{"compound": "MoRu2Al", "space_group": "Fm-3m", "method": "DFT-PBEsol", "remark": "without LO-TO splitting", "highest phonon wavenumber at q = 0 (without LO–TO splitting) [cm⁻¹]": 319}
{"compound": "monoclinic Sn₄AgAuPd₄", "space_group": "Pm", "system": "[100]–[010] shear strain: +1.5%", "method": "DFT (r2SCAN)", "average nearest-neighbor distance ⟨dNN⟩ [Å]": 2.706, "distance from tin to the closest atom in its first coordination shell [Å]": 2.632, "d_max from Sn to its first coordination shell [Å]": 3.023}
{"compound": "monoclinic Sn₃CaO₄", "space_group": "Cm", "system": "at 2 GPa", "method": "r²SCAN+rVV10", "hole conductivity effective mass (directional harmonic mean) [m_e]": 1.140}
{"compound": "monoclinic Sc₄GeO₈", "space_group": "C2/m", "system": "at the lattice parameters of Ga₄GeO₈", "method": "rSCAN", "calculated electronic band gap [eV]": 4.17}
{"compound": "tetragonal MoZrSr₃O₇", "space_group": "I4mm", "method": "DFT (r2SCAN)", "net magnetic moment μ [Bohr magnetons per atom]": 0.14}
{"compound": "PdPt5Ge3", "space_group": "Amm2", "system": "+3.6% shear strain between [100] and [001]", "method": "DFT-PBEsol", "average nearest-neighbor distance ⟨dNN⟩ [Å]": 2.496, "distance from germanium to the closest atom in its first coordination shell [Å]": 2.446, "d_max from Ge to its first coordination shell [Å]": 2.839}
{"compound": "rhombohedral HfSiO₄", "space_group": "R3̄m", "method": "DFT-PBEsol", "hole conductivity effective mass (directional harmonic mean) [m_e]": 0.930}
{"compound": "monoclinic Al₆Cu₂Ir", "space_group": "P2/m", "system": "at 8 GPa", "method": "DFT (LDA)", "DOS near EF (about ±0.2 eV) [states/eV per atom]": 0.313}
{"compound": "monoclinic Al₃In₃P₂As₄", "space_group": "Cm", "system": "(010) biaxial strain, ε = -0.8%", "method": "DFT-PBEsol", "conduction-band effective mass [m_e]": 0.08}
{"compound": "trigonal GaInScN₃", "space_group": "P3m1", "system": "(101̄0) biaxial strain, ε = -2.4%", "method": "DFT-PBE", "cell volume per atom [Å³ per atom]": 11.2}
{"compound": "AlCl3", "space_group": "C2/m", "system": "+1.2% biaxial strain in the (001) plane", "method": "PBE+D3(BJ)", "remark": "without LO-TO splitting", "highest phonon wavenumber at q = 0 (without LO–TO splitting) [cm⁻¹]": 433}
{"compound": "Ta2Se3Te", "space_group": "P3m1", "method": "PBE+D3(BJ)", "DOS near EF (about ±0.4 eV) [states/eV per atom]": 0.575}
{"compound": "rhombohedral NiCoO₃", "space_group": "R3̄", "system": "(0001) biaxial strain, ε = -3%", "method": "CHGNet 0.3.0 (machine-learned potential)", "cell volume per atom [Å³ per atom]": 9.2}
{"compound": "tetragonal Al₂NiRu", "space_group": "P4mm", "system": "+1% axial strain in the [001] direction", "method": "RPBE", "DOS near EF (about ±0.4 eV) [states/eV per atom]": 0.484, "strain energy per atom [meV per atom]": 1.001, "σ_uniaxial (tensile > 0) [GPa]": 2.209}
{"compound": "Mn3BN3", "space_group": "P4/mmm", "method": "DFT-PBEsol", "DOS near EF (about ±0.2 eV) [states/eV per atom]": 0.639, "spin polarisation near the Fermi level [%]": -11.15, "highest spin moment of any atom [μ_B]": 2.788}
{"compound": "orthorhombic Al₂Ga₃B₃N₈", "space_group": "Pmm2", "method": "PBE+D3(BJ)", "cell volume per atom [Å³ per atom]": 12.3}
{"compound": "tetragonal NiAu₂Fe", "space_group": "P4/mmm", "method": "DFT-PBE", "theoretical density [g/cm³]": 14.32, "average nearest-neighbor distance ⟨dNN⟩ [Å]": 2.708, "lattice parameter along the a axis [Å]": 2.829, "lattice parameter c [Å]": 7.372, "⟨d⟩ from the Au site to its 12 NNs [Å]": 2.756}
{"compound": "TlBiS2", "space_group": "R-3m", "system": "-3.6% uniaxial strain along [11-20]", "method": "DFT-PBEsol", "mean lateral strain ε_lat [%]": 1.178}
{"compound": "trigonal Ga₂InAs₃", "space_group": "P3m1", "method": "DFT-PBE", "remark": "doubtful", "C44 [GPa]": 29.27, "VRH Poisson's ratio": 0.268, "empirically predicted hardness HV [GPa]": 4.573, "vL (polycrystal) [km/s]": 4.305, "transverse acoustic velocity vT in polycrystalline form [km/s]": 2.424, "Debye temperature derived from elastic moduli [K]": 272.0}
{"compound": "Mn2NiCo", "space_group": "Pmm2", "method": "PET-OMat-S (machine-learned potential)", "incompressibility [GPa]": 137}
{"compound": "tetragonal ordered AlAs₀.₅Sb₀.₅", "space_group": "P4̄m2", "method": "DFT-PBEsol", "isotropic shear modulus μ (Hill approximation) [GPa]": 33.18, "modulus of elasticity (Hill average) [GPa]": 84.39, "C11 [GPa]": 112.5, "C12 [GPa]": 26.23, "C13 [GPa]": 46.39}
{"compound": "orthorhombic Co₃La₂", "space_group": "Cmce", "method": "DFT (r2SCAN)", "DOS near EF (about ±0.2 eV) [states/eV per atom]": 0.888, "spin polarisation near the Fermi level [%]": -28.41, "highest spin moment of any atom [μ_B]": 1.578, "experimental value": "ordered moment 0.35 μB (powder, for Co, neutron diffraction)"}
{"compound": "cubic As₂O₃", "method": "rev-vdW-DF2", "cell volume per atom [Å³ per atom]": 16.3, "experimental value": "volume 16.98 Å³/atom (diffraction)"}
{"compound": "ilmenite-type MnSnO₃", "system": "at 2.5 GPa", "method": "revPBE", "cell volume per atom [Å³ per atom]": 12.6, "experimental value": "MnSnO3 (R-3) at ambient pressure: volume 12.02 Å³/atom (diffraction)"}